Ga$_2$SeS in P3m1, No. 156, +2% axial strain in the [1$\bar{1}$00] direction by PBE+D3(BJ) -> calculated band-gap energy 0.82 eV
Nb$_2$O$_5$ in Pmmn, No. 59 by LDA -> calculated direct gap E$_g$,dir 2.786 eV [experiment: Nb2O5 (orthorhombic, Pbam): band gap = 3.5 eV]
Al2Fe2HoGe in #191 by PBE -> cell parameter a 8.980 Å, length of lattice vector c 4.067 Å
VS$_2$, nanosheet by WC -> work function Φ 6.07 eV
Nb3WNi4Si4 in Pm, -0.8% biaxial strain in the (001) plane by PBEsol -> atomic volume 12.9 Å³ per atom
Co$_5$Pd in P$\bar{3}$m1, No. 164 by r2SCAN (remark: doubtful: it includes the strain energy of another functional's geometry) -> enthalpy of formation 0.05 eV/atom
GeSiO4 in P21 by PBE -> enthalpy of formation -2.19 eV/atom
Ge2N2O in Cmc21 by SevenNet-0+D3(BJ) (machine-learned potential) -> atomic volume 13.8 Å³ per atom [experiment: volume = 13.68 Å³/atom (diffraction)]
GeGa$_2$Se$_2$Te$_2$ in I$\bar{4}$m2, No. 119 by r2SCAN -> enthalpy of formation -0.17 eV/atom
Cd3B2Ge3C2 in P-6m2, at 4.5 GPa by r2SCAN -> atomic volume 15.0 Å³ per atom
LiAg$_3$O$_2$ in R$\bar{3}$m, No. 166 by MACE-MPA-0 (machine-learned potential) -> modulus of rigidity (Hill average) 6.94 GPa, Hill-averaged Young's modulus 20.05 GPa, elastic tensor component C$_{11}$ 70.49 GPa, elastic tensor component C$_{12}$ 60.26 GPa, elastic tensor component C$_{13}$ 52.52 GPa, elastic tensor component C$_{33}$ 72.16 GPa
WNiAl$_2$ in Fm$\bar{3}$m, No. 225 by PBE -> atomic volume 13.9 Å³ per atom
Sb$_3$AgSn in Cm, No. 8 by PET-OMat-S (machine-learned potential) (remark: without LO-TO splitting) -> top zone-centre optical mode 126 cm-1
BPO4 in P3121, at 15 GPa by PBEsol -> calculated band-gap energy 7.82 eV
orthorhombic SiS$_2$ by HSE06@PBE -> calculated direct gap E$_g$,dir 4.115 eV
CuAu-I ordered InGaAs$_2$ in P$\bar{4}$m2, No. 115, -1.5% (001) biaxial strain by revPBE -> min. optical phonon freq. at Γ (imag. as negative) 59.26 cm-1